Ba2O6ScTa in P4/mmm (lattice fixed to that of Ba2AlTaO6) was studied in HSE, where its calculated smallest direct gap equals 2.329 eV. As measured, unstrained Ba2O6ScTa (Fm-3m) has a band gap of 4.66 eV (powder, diffuse reflectance).

Within rSCAN, GeO6Si2 in C2 ([100] axis strained uniaxially by +2.4%) is found to have a calculated smallest direct gap of 5.467 eV.

Sc3YAl2N6 in Pmm2 was studied in HSE, where its calculated smallest direct gap equals 1.549 eV.

ordered W0.75Mo0.25Te2 in P-6m2 ([11-20] axis strained uniaxially by -1.2%) was studied in rev-vdW-DF2, where its calculated smallest direct gap equals 0.928 eV.

Cs2Pd3Se4 in Fddd was studied in AM05, where its calculated smallest direct gap equals 1.231 eV.

Within TPSS, Ba2NbO6Sc in P4/mmm ((001) plane strained biaxially by -0.8%) is found to have a calculated smallest direct gap of 0.786 eV.

ClH2Na2Sb in Pm (under an applied pressure of 4 GPa) was studied in HSE06@PBE, where its calculated smallest direct gap equals 1.578 eV.

Within GW (G0W0 from PBE), ordered Ba0.5Sr0.5Hf0.5Ti0.5O3 in F-43m is found to have a calculated smallest direct gap of 3.897 eV.

Within PBE+D3, ordered In0.25Ga0.75Se0.75S0.25 in P3m1 is found to have a calculated smallest direct gap of 0.692 eV.

Within HSE, a sheet of S6Sn2Ti (strained +2.25% along both in-plane axes) is found to have a calculated smallest direct gap of 1.851 eV.

CaLa2Se4 in I-42d was studied in r²SCAN, where its calculated smallest direct gap equals 2.244 eV.

barium titanate in Amm2 was studied in r2SCAN0, where its calculated smallest direct gap equals 5.463 eV. In the lab, BaTiO3 (tetragonal, P4mm) shows a smallest direct gap of 3.13 eV (single crystal, 298 K, from k^2 extrapolation, optical absorption edge).

AgSScTe in Pmm2 was studied in GW (G0W0 from PBE), where its calculated smallest direct gap equals 1.113 eV.

Within GGA-PBEsol, barium zinc oxysulfide in Cmcm ([100] axis strained uniaxially by -3%) is found to have a calculated smallest direct gap of 2.480 eV.

Within HSE06@PBE, AlB2N3 in Cmcm (at 4 GPa) is found to have a calculated smallest direct gap of 4.309 eV.

Within revPBE, AlIn2P3 in Imm2 is found to have a calculated smallest direct gap of 1.440 eV.

Within GGA-PBE, diindium pentatelluride in I4/m is found to have a calculated smallest direct gap of 0.878 eV.

disilicon dinitride oxide in Cmc21 (-3% (010) biaxial strain, out-of-plane dimension fixed) was studied in HSE, where its calculated smallest direct gap equals 7.219 eV.

Within GGA-PBEsol, MgZn2O3 in P3m1 (-3% uniaxial strain along [1-100], other dimensions held) is found to have a calculated smallest direct gap of 1.200 eV. Experimentally, MgZn2O3 (alloy, P63mc) has a band gap of 3.99 eV (film, optical transmission).

Hf2P2S in P-3m1 was studied in GW (G0W0 from PBE), where its calculated smallest direct gap equals 0.975 eV.

ordered In0.5Al1.5O3 in R3 was studied in mBJ, where its calculated smallest direct gap equals 5.659 eV.

AlGa5N6 in P-6m2 was studied in PBE+D3(BJ), where its calculated smallest direct gap equals 1.740 eV.

Within GGA-PBE, wurtzite magnesium oxide in P63mc (lattice fixed to that of ZnO) is found to have a calculated smallest direct gap of 3.705 eV. When unstrained MgO (Fm-3m) is measured, the band gap is 7.77 eV.

Within LDA, NbReS8W2 in Pmm2 ([001] axis strained uniaxially by -0.8%) is found to have a calculated smallest direct gap of 1.257 eV.